First-principles data

Task: estimate the HSEsol result for double perovskite Ca3WO6.
Answer: computed band gap 4.8 eV
In the lab, it shows a band gap of 3.6 eV (powder, diffuse reflectance).

Task: estimate the AM05 result for lacunar spinel GaV4Se8 (F-43m).
Answer: computed band gap 0.0 eV
Experiment gives it a band gap of 0.17 eV (cubic lacunar spinel, single crystal, 300 K, infrared reflectivity).

Q: What does B3LYP give for RbH2PO4 (I-42d)?
A: The computed band gap is 7.3 eV.

Task: estimate the RPBE result for K3Cr2P3S12 (P21/c) (remark: it relaxed far from the starting structure).
Answer: computed band gap 1.7 eV

Task: estimate the r²SCAN+rVV10 result for trigonal Te (P3121).
Answer: computed band gap 0.3 eV
Experiment gives it a band gap of 0.34 eV (crystalline Te).

Q: What does DD-RSH-CAM with spin-orbit coupling give for ilmenite NaBiO3 (on the r2SCAN structure)?
A: The computed band gap is 3.9 eV.
In the lab, NaBiO3 (R-3) shows a band gap of 2.6 eV.

Task: estimate the HSE06 with spin-orbit coupling result for K2CuNbS4 (Fddd) (on the r2SCAN+rVV10 structure).
Answer: computed band gap 3.0 eV

Q: What does G₀W₀@PBE give for hexagonal perovskite Ba5Ta4O15 (on the r2SCAN structure)?
A: The computed band gap is 4.9 eV.
In the lab, it shows a band gap of 3.9 eV (layered perovskite type, powder).

Q: What does B3LYP give for β-SrCN2 (R-3m)?
A: The computed band gap is 4.6 eV.

Task: estimate the LC-ωPBE result for Gd2O3 (Ia-3) (on the r2SCAN structure).
Answer: computed band gap 10.3 eV
Experimentally, it has a band gap of 5.3 eV (bixbyite).

Q: What does r²SCAN0 give for spinel CdFe2O4 (on the r2SCAN+U structure)?
A: The computed band gap is 4.8 eV.
When it is measured, the band gap is 2.3 eV (n-type electrode).

Q: What does PBE0 give for RuIn3 (P42/mnm) (on the r2SCAN structure)?
A: The computed band gap is 1.1 eV.

Q: What does r²SCAN0 give for α-Rh2O3 (on the r2SCAN structure)?
A: The computed band gap is 3.7 eV.
In experiments on it, the band gap is 1.4 eV (I).

Task: estimate the rev-vdW-DF2 result for zinc-blende BeTe.
Answer: computed band gap 2.0 eV
In the lab, it shows a band gap of 2.8 eV (zinc blende, 300 K, indirect, optical reflection).

Task: estimate the DFT-LDA result for cotunnite-type BaH2.
Answer: computed band gap 2.3 eV

Q: What does HSE06 with spin-orbit coupling give for Cs3Bi2I6Cl3 (P-3m1) (on the r2SCAN+rVV10 structure)?
A: The computed band gap is 1.9 eV.
Experiment gives it a band gap of 2.07 eV.

Task: estimate the B3LYP result for mixed-valence perovskite CsAuI3 (on the r2SCAN+rVV10 structure).
Answer: computed band gap 1.1 eV
Experimentally, it has a band gap of 1.31 eV (mixed-valence double perovskite, direct).

Q: What does HSEsol give for KSb5S8 (Pc)?
A: The computed band gap is 2.1 eV.
Experiment gives it an optical gap of 1.82 eV (crystalline).

Task: estimate the PBEsol+DMFT at 600 K, paramagnetic result for Cu2CoSnS4 (I-42m) (on the r2SCAN structure).
Answer: computed band gap 0.7 eV

Q: What does G₀W₀@r²SCAN+U give for FeI2 (P-3m1) (on the r2SCAN+U+rVV10 structure)?
A: The computed band gap is 2.6 eV.

Task: estimate the r²SCAN-L result for TlPbI3 (Cmcm).
Answer: computed band gap 2.4 eV
In the lab, it shows a band gap of 2.3 eV (indirect).

Q: What does LAK give for α-Bi2O3 (P21/c) (on the r2SCAN structure)?
A: The computed band gap is 2.9 eV.
Measurements on it find a band gap of 2.8 eV (approximate).

Q: What does optB86b-vdW give for pyrite-type SiAs2 (Pa-3)?
A: The computed band gap is 0.0 eV.

Task: estimate the mTASK result for pyrochlore Y2Ti2O7 (on the r2SCAN structure).
Answer: computed band gap 3.9 eV

Q: What does DFT-LDA give for rock-salt CrN (Fm-3m)?
A: The computed band gap is 0.0 eV.

Q: What does LC-ωPBE give for Ag2WO4 (Pnn2) (on the r2SCAN structure)?
A: The computed band gap is 8.3 eV.
As measured, it has an optical gap of 3.22 eV (at an unstated temperature, on a commercial sample).

Q: What does r²SCANh give for m-Li2ZrO3?
A: The computed band gap is 5.4 eV.
Measurements on it find a smallest direct gap of 5.5 eV (powder, UV-vis diffuse reflectance).

Q: What does r²SCAN with its own U and V give for SmBiW2O9 (Pnma) (on the r2SCAN structure) (remark: 4f levels left out)?
A: The computed band gap is 3.8 eV.

Task: estimate the rev-vdW-DF2 result for zircon-type NdVO4 (remark: 4f levels left out).
Answer: computed band gap 2.9 eV
In experiments on NdVO4 (I41/amd), the optical gap is 3.72 eV (zircon, single crystal, 298 K, direct, optical absorption).

Task: estimate the HSE result for orthorhombic ZnSb (on the r2SCAN structure).
Answer: computed band gap 0.6 eV
In experiments on it, the band gap is 0.5 eV (orthorhombic, indirect).

Task: estimate the HSE result for Cs2ZnGe3Te8 (P212121).
Answer: computed band gap 1.3 eV
As measured, Cs2ZnGe3Te8 (P212121) has a band gap of 1.07 eV (orthorhombic).

Task: estimate the PBE0 result for DyVO4 (I41/amd) (on the r2SCAN structure) (remark: 4f levels left out).
Answer: computed band gap 5.2 eV
Measurements on it find a band gap of 3.65 eV (powder, diffuse reflectance).